Calculated properties

| Crystal | Space group | System | experimental value | Theory | Result |
|---|---|---|---|---|---|
| magnesium telluride | F-43m, no. 216 | +1.6% biaxial strain in the (001) plane | unstrained MgTe (F-43m): band gap 3.5 eV (quoted in the Experimental column of Table 1) | HSE06 | calculated direct band gap 3.139 eV |
| K2NbAsO6 | Fm-3m, no. 225 | - | - | vdW-DF2 | calculated direct band gap 1.606 eV |
| BaAl2TiO6 | R-3, no. 148 | - | - | r2SCAN | calculated direct band gap 3.799 eV |
| Al2PSb | P3m1, no. 156 | - | - | revPBE0 | calculated direct band gap 1.656 eV |
| γ-cuprous bromide | - | at 1.5 GPa | CuBr (F-43m) at ambient pressure: band gap 2.94 eV (298 K) | HSE06 | calculated direct band gap 2.163 eV |
| In2Al3As3P2 | R3m, no. 160 | -0.5% biaxial strain in the (0001) plane | - | RS-DDH | calculated direct band gap 2.086 eV |
| FeSi-type ruthenium monosilicide | P2_13, no. 198 | +2.25% biaxial strain in the (001) plane, other dimensions held | unstrained RuSi (P213): band gap 0.26 eV (electrical transport) | HSE12s | calculated direct band gap 0.781 eV |
| CuHg2AlTe4 | Cm, no. 8 | - | - | HISS | calculated direct band gap 1.138 eV; directional harmonic mean hole mass ⟨1/mh*⟩⁻¹ 0.239 m_e |
| CdZnSSe | R3m | -4.5% uniaxial strain along [0001], other dimensions held | Cd0.5Zn0.5S0.5Se0.5 (wurtzite, P63mc): band gap 2.45 eV (film, 300 K, optical transmission) | PBEsol | calculated direct band gap 0.729 eV |
| hexagonal GaTe | P63/mmc | +1.2% uniaxial strain along [1-100] | GaTe (P63/mmc): smallest direct gap 1.45 eV (film, optical transmission) | HSE06+D3 | calculated direct band gap 1.367 eV; strain energy 0.946 meV per atom; uniaxial stress (+ tensile, − compressive) 0.836 GPa |
| Be3CdTe4 | P-43m, no. 215 | - | - | mBJ | calculated direct band gap 2.463 eV |
| YWN3 | Pm | +2.4% biaxial strain in the (001) plane | - | HSE06 | calculated direct band gap 1.766 eV |